Computed values

Formula; Symmetry; System; Functional; Remark; Result; measured
ordered Sn₀.₂₅Si₀.₂₅Ge₀.₅; I4̄2d; biaxially strained by -3% in the (001) plane, cell otherwise fixed; PBEsol; without LO-TO splitting; highest phonon wavenumber at q = 0 (without LO–TO splitting) 426 cm^-1; -
ordered Ga₀.₂₅Al₀.₇₅N; Cm; Cm chemical order, 46% hetero-pairs; SevenNet-0 (machine-learned potential); -; volume 10.9 Å³/atom; -
SnMgO₂; P4mm; -; LDA; -; calculated min. direct gap 1.763 eV; -
Pt₂Si₃; P6₃/mmc; -; RPBE; -; volume 16.4 Å³/atom; -
MgCd2ZnSe4; Cm; -; PET-OMat-S (machine-learned potential); -; K0 46 GPa; -
B2 CoAl; Pm-3m; -; optB88-vdW; -; "Hill-averaged Poisson ratio 0.253; polycrystalline longitudinal sound velocity 7.202 km s⁻¹; speed of sound (shear waves, polycrystal) 4.140 km s⁻¹; Debye temperature from elastic constants 602.4 K"; Debye temperature = 630 K (calorimetric, adiabatic low-temperature calorimetry)
Sr₂TiSnO₆; I4/m; -; PBEsol; -; volume 12.5 Å³/atom; -
yttria (Y₂O₃); R3̄c; -; LDA; -; calculated min. direct gap 4.448 eV; Y2O3 (cubic, Ia-3): band gap = 5.6 eV
TaVSi4; P2; -; r²SCAN; -; volume 13.5 Å³/atom; -
ordered Hf₀.₂₅Zr₀.₇₅Se₂; P4̄3m; pressure: 2 GPa; PBEsol; -; "cell parameter a 6.479 Å; ρ 6.619 g/cm³; average distance from each atom to its closest neighbor 2.644 Å; distance from hafnium to the closest atom in its first coordination shell 2.563 Å; longest Hf–neighbour distance in the first coordination sphere 2.563 Å; relative volume variation -2.106 %"; -
Ba₂LaTaO₆; Pmm2; -; PBEsol; -; "lowest Γ-point phonon frequency excluding acoustic modes (imaginary reported as negative) 32.48 cm^-1; orientationally averaged electronic relative permittivity εr,∞ 4.215; orientationally averaged refractive index in the long-wavelength limit 2.053"; -
molybdenum monoarsenide (MoAs); P6₃/mmc; -; LDA; -; "N(E) within ~0.2 eV of EF 0.541 states/eV per atom; Fermi velocity averaged over the Fermi surface 5.008 10⁵ m/s"; -
Si₂P₂O; Cmc2₁; -2% biaxial strain parallel to (001); PBE; -; "longest O–neighbour distance in the first coordination sphere 1.681 Å; out-of-plane strain ε⊥ for the (001) orientation 0.332 %"; -
FeCoPtNi5; P4/mmm; -2.4% uniaxial strain along [110]; PBE; -; volume 11.5 Å³/atom; -
ZrGeSi₂O₈; Cmm2; -; PBEsol; -; electron band mass 0.49 m_0; -
TaVO₅; P2/m; -; HSE06; -; calculated min. direct gap 2.198 eV; -